DFT results

Formula, Space group, System, Theory, Remark, Calculated VBM–CBM gap [eV], measured
alpha-GaAsO4, P3121, -, DFT (r2SCAN), -, 3.65, -
Ba2HfTe4, I4/mmm, -, DFT (r2SCAN), -, 0.18, -
Ta2SiGe, Pmm2, +0.5% uniaxial strain parallel to [010], WC, -, 0.00, -
InAlO3, R3m, -, DFT (LDA), -, 0.47, -
MgZn2O3, P3m1, +1.5% equibiaxial strain in (10-10), HSE06@PBE, -, 2.89, "MgZn2O3 (alloy, P63mc): band gap = 3.99 eV (film, optical transmission)"
Ga4Se3S, P3m1, -, DFT (LDA), -, 0.79, -
SnSiS2Se2, -, 2D form, hybrid DFT (HSE06), -, 0.95, -
TiCuAl4, Amm2, +0.5% equibiaxial strain in (001), DFT (LDA), -, 0.00, -
Hg5S3Se2, R3m, -1% biaxial strain in the (0001) plane, PW91, -, 0.00, -
MgPbSn2O6, R3, -, hybrid DFT (HSE06), -, 2.96, -
Ta2W, Fmmm, -, DFT-PBEsol, -, 0.00, -
Ba2BiTaO6, R-3, -, HSE06@PBE, -, 3.77, "Ba2BiTaO6 (R-3): band gap = 3.2 eV (film, 40 nm, optical absorption)"
Ta2Mo2O11, R-3m, at a pressure of 4 GPa, HSE03, -, 3.83, -
Sn4S2SeTe, C2/m, -0.5% biaxial strain in the (100) plane, DFT-PBE, -, 0.00, -
TiTaSi2, P-6m2, [11-20]–[0001] shear strain: +3.38%, DFT (r2SCAN), -, 0.00, -
SrPbTi2O6, P4/mmm, +2% equibiaxial strain in (001), DFT (r2SCAN), -, 2.22, Pb0.5Sr0.5TiO3 (alloy): optical gap = 3.55 eV (film)
Mg3S2Se, P-6m2, -, GW (G₀W₀@PBE), -, 3.11, -
Pt2Mo-type VNi2, Immm, +2% uniaxial strain parallel to [100], DFT-PBEsol, -, 0.00, -
Na4AgCl5, Immm, -, PBE0@PBE, -, 4.97, -
ScInGa2Al2N6, Cm, +1% equibiaxial strain in (100), HSEsol, -, 3.13, -
Cr3Pb, Pm-3n, -, DFT (LDA), doubtful, 0.00, -
LiH, Fm-3m, -2% biaxial strain in the (111) plane, DFT (r2SCAN), -, 3.61, -
wurtzite GaAs, P63mc, -, hybrid DFT (HSE06), -, 1.42, "GaAs (cubic, F-43m): band gap = 1.42 eV (direct)"
Sn4S7Se, P3m1, -, HSE06@PBE, -, 1.42, -
ZnSe, P6_422, -, HSE06@PBE, -, 1.35, ZnSe (F-43m): band gap = 2.7 eV (p-type)
ZrTiI8, P2, -, PBE+D3(BJ), -, 1.02, -
Al2O3, C2/m, at 7.5 GPa, RPBE, -, 4.92, "Al2O3 (θ, C2/m) at ambient pressure: band gap = 7.4 eV"
Al5C3N, P6_3/mmc, +2% uniaxial strain parallel to [0001], DFT-PBEsol, -, 1.30, "unstrained Al5C3N (alloy, P63/mmc): band gap = 2.2 eV"
Cs2PbO3, Cmc21, at 2 GPa, HSE06@PBE, -, 3.09, -
Ti7NiSi8, Cm, at a pressure of 16 GPa, DFT-PBE, -, 0.00, -
Ba3HfSn2O9, Cmmm, -, DFT-PBE, -, 2.30, -
Pd2In3, C2/m, at a pressure of 0.5 GPa, vdW-DF-C09, -, 0.00, -